Simulation summary

[HSE06@PBE] BeCd4Se2Te3 (Cm), -1% uniaxial strain along [001]: computed direct band gap = 1.358 eV
[GW (G0W0 from PBE)] KNaSbNbO6 (F-43m), +1.5% biaxial strain in the (110) plane: computed direct band gap = 3.528 eV
[GFN1-xTB (tight binding)] ordered Sn0.125Si0.875C (Cm): computed direct band gap = 2.049 eV
[hybrid DFT (HSE06)] Sn2BiTaO6 (Pmm2), on the lattice of Pb2BiTaO6: computed direct band gap = 2.667 eV
[DFT (LDA)] ordered Ge0.5Si0.5O2 (P21/c), +1% uniaxial strain along [100]: computed direct band gap = 2.701 eV
[DFT-PBE] Pb2MgBr6 (P-3m1): computed direct band gap = 2.878 eV
[HSE06@PBE] Mg2ZnCl6 (C2/m): computed direct band gap = 6.182 eV
[AM05] AlBP2 (P-4m2): computed direct band gap = 0.662 eV
[PBE0] HfZrSe4 (Pmmn): computed direct band gap = 1.708 eV
[DFT-PBE] ordered Ge0.5Si2.5N4 (I-4): computed direct band gap = 3.653 eV
[r²SCAN+rVV10] Sr2HfO4 (I4/mmm), at 6 GPa: computed direct band gap = 4.420 eV
[GLLB-SC] TaNbO5 (Immm), at 3 GPa: computed direct band gap = 4.212 eV
[rVV10] InB2N3 (Fmm2): computed direct band gap = 2.917 eV
[hybrid DFT (HSE06)] RbZn4As3 (P4/mmm), -1.6% uniaxial strain along [110]: computed direct band gap = 0.722 eV [experimental value: unstrained RbZn4As3 (P4/mmm): band gap = 0.58 eV (polycrystal, Arrhenius fit of intrinsic resistivity above 595 K)]
[HSE06@PBE] PbCd2F6 (I4/mmm), -1.5% biaxial strain in the (001) plane: computed direct band gap = 4.976 eV
[HSEsol] PbHgSSe (P3m1): computed direct band gap = 1.166 eV